Formula  Space group  Case  measured  Functional  Remark  Calculated energy band gap [eV]
Au4InSnSb2(1 0 0) surface  I4/mmm  5.6 Å film  -  HSE06  -  0.00
Pt2PdB  Cmcm  -  -  PBEsol  -  0.00
ScCoNiGe2(1 0 0) surface  I-4m2  5.7 Å film  -  PBEsol  -  0.00
BaFeO6I(11-20) surface  P312  7.9 Å film  -  HSE12s  not the ground state  1.10
Ga5PAs2Sb2  Cm  (010) surface, 8.2 Å film  -  HSE06  -  1.52
BaCa2P2(10-11) surface  P-3m1  10.8 Å film  -  vdW-DF2  -  1.28
PdPt3Se8  R-3  -  -  LDA  -  0.00
FeRuZn6  Cmcm  -  -  HSE12s  not the ground state  0.00
BaZn2Bi2(10-11) surface  P-3m1  10.8 Å film  -  PBEsol  -  0.00
FePt2(0 0 1) surface  I4_1/amd  5.7 Å film  -  HSE06  -  0.00
K6AsBi(11-20) surface  P-6m2  11.9 Å film  -  HISS  -  0.54
Be2ZnTe3(0 1 0) surface  Cc  18.3 Å film  -  HISS+SOC  -  2.55
CeS2 (cerium disulfide)  Fm-3m  -  -  r2SCAN  -  0.98
Nb8Mo6IrRu  Fmmm  -  -  r2SCAN  -  0.00
Sc8TeSe3  Amm2  -  -  HSE06  -  0.00
CaAgCuSi2  I-4m2  -  -  SCAN+rVV10  -  0.00
Ac4CoCl5(1 0 0) surface  Immm  4.0 Å film  -  r2SCAN  doubtful: the gap is so narrow that the bands may be crossed or inverted  0.14
montroydite (mercuric oxide)  -  -  band gap 2.2 eV  rev-vdW-DF2  -  1.03
LaRhSi(0 0 1) surface  P2_13  9.5 Å film  bulk LaRhSi (cubic, P213): band gap 0 eV (a metal, no gap)  r2SCAN  -  0.00
RuNi4Al5(1 0 1) surface  P4/mmm  11.4 Å film  -  PBEsol  -  0.00
RhCo4(10-11) surface  R-3m  8.8 Å film  -  r2SCAN  -  0.00
NaLiRaSnSe4  I-4  -  -  DD-r2SCANH  -  3.37
LaAuZn2Ge(1 0 0) surface  I4mm  6.3 Å film  -  HSE06  -  0.00
TaSe2  Cmce  -  TaSe2 (P63/mmc): band gap 0 eV (a metal, no gap)  rVV10  -  0.00